Simulation summary

trigonal ZnMgPI (P3m1, no. 156), ε_biax = +1.6% in the (0001) plane, all other strains zero
functional: AM05
lowest ω_opt(Γ) (< 0 if imaginary): 51.82 cm^-1

CuPt-type GaInP₂
functional: DFT-HSE06
calculated bandgap: 1.36 eV
measured: band gap = 1.8 eV (spontaneously ordered sample, approximate value)

trigonal Al₂Co (P3̄m1, no. 164), at p = 2 GPa
functional: MACE-MPA-0 (machine-learned potential)
remark: without LO-TO splitting
highest-frequency Γ mode without LO–TO splitting: 317 cm^-1

orthorhombic WNbCsO₆ (Imma, no. 74), (100) in-plane biaxial strain of +1.5%
functional: DFT (LDA)
directionally averaged hole effective mass (harmonic mean): 1.581 m0

hexagonal AgSrAs (P6₃/mmc, no. 194)
functional: DFT-PBE
mean atomic volume: 25.5 Å³ per atom
measured: volume = 24.55 Å³/atom (diffraction)

trigonal GaIn₂As₂Sb (P3m1, no. 156)
functional: r2SCAN+rVV10
calculated bandgap: 0.00 eV

trigonal AgInOTe (P3m1, no. 156)
functional: DFT-PBEsol
density of states N(E) averaged over approximately EF ± 0.2 eV: 0.456 states/eV per atom
Fermi velocity averaged over the Fermi surface: 4.480 10⁵ m/s

orthorhombic Ti₄Zr₅HfSi₆ (Amm2, no. 38)
functional: DFT-PBEsol
remark: doubtful: it includes the strain energy of another functional's geometry
E_f: -0.91 eV per atom

cubic SrZrO3 (Pm-3m), at 3 GPa
functional: DFT-PBEsol
lattice parameter a: 4.110 Å
crystal density: 5.427 g/cm3
average nearest-neighbor distance ⟨dNN⟩: 2.225 Å
shortest Sr nearest-neighbour distance: 2.906 Å
longest center-to-vertex distance in the Sr coordination polyhedron: 2.906 Å
dilatation ΔV/V: -1.737 %
measured: SrZrO3 (cubic perovskite, Pm-3m) at ambient pressure: a = 4.154 Å, density = 5.48 g/cm³ (pycnometry)

Sn3Zn3As4 (P-42m), at 0.5 GPa
functional: DFT-PBE
mean atomic volume: 26.3 Å³ per atom

monoclinic BiSbTe₃ (C2/m, no. 12)
functional: rVV10
density of states N(E) averaged over approximately EF ± 0.2 eV: 0.082 states/eV per atom

tetragonal Au₄SbAs (P4mm, no. 99)
functional: DFT-PBE
crystal density: 13.13 g/cm3
average nearest-neighbor distance ⟨dNN⟩: 2.738 Å
lattice parameter a: 4.328 Å
lattice parameter c: 6.644 Å
mean radius of the first coordination shell around the gold site: 2.974 Å